Compound, Space group, Case, lab value, Theory, Remark, Top optical phonon [cm⁻¹]
ZrHf2B6, P6/mmm, -, -, DFT-PBEsol, without LO-TO splitting, 814
Ba2GaSbO6, Fm-3m, -, -, PET-OMAD-S (machine-learned potential), without LO-TO splitting, 692
BaMg2SeS2, Immm, -3% uniaxial strain along [001], -, DFT (r2SCAN), without LO-TO splitting, 326
zinc-blende beryllium telluride, -, +2.25% shear strain between [110] and [001], "BeTe (F-43m): highest zone-centre phonon 461 cm⁻¹ (film, Raman scattering)", DFT-PBEsol, without LO-TO splitting, 476
rock-salt calcium monotelluride, Fm-3m, -2.4% biaxial strain in the (001) plane, -, DFT-PBEsol, without LO-TO splitting, 190
Hf5ZrO3, P31m, -, -, vdW-DF, without LO-TO splitting, 378
Al2O3, Pnma, -, "Al2O3 (corundum, R-3c): highest zone-centre phonon 751 cm⁻¹ (ceramic, Raman backscattering)", DFT-PBEsol, without LO-TO splitting, 920
beta-PbO2, P42/mnm, -0.75% uniaxial strain along [100], unstrained PbO2 (P42/mnm): highest zone-centre phonon 653 cm⁻¹ (Raman), DFT (r2SCAN), without LO-TO splitting, 641
AlB2P3, P3m1, at 12 GPa, -, DFT (LDA), without LO-TO splitting, 797
Cs2SrZnBi2, P-4m2, -, -, hybrid DFT (HSE06), without LO-TO splitting, 145
In7NSb6, R3m, -, -, DFT-PBEsol, without LO-TO splitting, 495
L12 Ni3Pd, -, -, -, DFT-PBEsol, without LO-TO splitting, 276